Compound & Space group & Case & Method & Remark & Result & experimental value \\
\hline
Po3Se8W & R-3m & - & rev-vdW-DF2 & doubtful: the average over energy may be far from the value at the Fermi level itself, and can even change the other way & density of states N(E) averaged over approximately EF ± 0.4 eV 0.391 states/eV per atom & - \\
rubidium potassium copper antimonide Rb3KCu2Sb2 & Pm & [100] axis strained uniaxially by -3.6% & TASK & - & theoretical VBM–CBM gap 1.9 eV & - \\
Mn3STe2 & P3m1 & - & PBEsol & - & E_f 0.0 eV/atom & - \\
Hf3Ti2In3 intermetallic & Immm & sheared by +1.2% between the [001] and [100] axes & PBEsol & - & density of states N(E) averaged over approximately EF ± 0.2 eV 0.810 states/eV per atom; strain energy 0.677 meV per atom; tangential stress 0.909 GPa & - \\
strontium magnesium selenide Sr4MgSe5 & I4/mmm & - & r²SCAN & - & E_f -2.1 eV/atom & - \\
manganese nickel germanide MnNiGe & P6_3/mmc & - & r²SCAN & doubtful & volume 13 Å^3/atom & - \\
CuPtNi2Al2 intermetallic & Amm2 & - & PET-OMat-S (machine-learned potential) & - & volume 13 Å^3/atom & - \\
Ba3FInO4 & I4/mcm & - & HSE06 & - & E_f -2.6 eV/atom & - \\
vanadium tin germanide V6SnGe & Pm-3 & - & r²SCAN & - & volume 14 Å^3/atom & - \\
Pb7Se3Te4 & R-3m & R-3m-ordered, unlike-pair fraction 43% & r²SCAN & - & ρ 8.029 g/cm³; mean nearest-neighbour distance 3.162 Å; unit cell dimension a 4.513 Å; c lattice constant 77.29 Å & - \\
hafnium zirconium tin nitride Hf4ZrSnN8 & Amm2 & [010] axis strained uniaxially by -2.4% & r²SCAN & - & strain energy 12.76 meV per atom; uniaxial stress (tension positive) -14.22 GPa & - \\
La3NbO7 & Cmcm & - & r²SCAN & - & lowest optical phonon frequency at Γ (imaginary shown as negative) -51.28 1/cm; direction-averaged optical dielectric constant 4.678; long-wavelength refractive index n∞ averaged over polarisation directions 2.163 & - \\
lithium germanide LiGe6 & Cmcm & - & HSE06 & - & volume 22 Å^3/atom & - \\
indium sulfide In6S7 & P2_1/m & under biaxial strain of +0.75% in the (001) plane & HSE06 & - & theoretical minimum direct band gap 0.871 eV & unstrained In6S7 (P21/m): band gap = 0.64 eV (single crystal, electrical conductivity and Hall coefficient against temperature) \\
AlB2Ga2P5 & R3m & [0001] axis strained uniaxially by +1% & PBEsol & - & orientationally averaged effective hole mass (harmonic average) 0.310 m0; strain energy 1.162 meV per atom; uniaxial stress (tension positive) 2.286 GPa & - \\
Ag2C2N2SSe & Pm & - & r²SCAN & - & theoretical minimum direct band gap 2.738 eV & - \\
Ti2Al5 intermetallic & R-3m & - & EAM (force field) & without LO-TO splitting & top zone-centre optical mode 287 1/cm & - \\
Mo3Se4Te2 & P3m1 & under 1 GPa pressure & HSE06+D3 & - & relative change in volume ΔV/V0 -2.734 % & - \\
Cs2Ba2STe2 & C2/m & on the lattice of Cs2Pb2STe2 & r²SCAN & - & orientationally averaged effective hole mass (harmonic average) 1.949 m0 & - \\
MnRh2Pd6 intermetallic & C2/m & - & PBEsol & not the ground state & avg. NN distance at the Pd site (12 neighbors) 2.723 Å & - \\
Al6As7B & R3m & in the Al6BP7 lattice & r²SCAN & - & orientationally averaged effective hole mass (harmonic average) 0.297 m0 & - \\
tungsten iron boride W2FeB2 & P4/mbm & - & TPSS & - & total magnetic moment per atom 0.4 μB/atom & - \\
BiGeSe3 & R-3 & - & rev-vdW-DF2 & doubtful: the gap is so narrow that the bands may be inverted & me* 0.10 m0 & - \\
GeO2 & Fm-3m & - & SevenNet-l3i5 (machine-learned potential) & - & structural energy difference relative to the C2/m form 572.4 meV per atom & - \\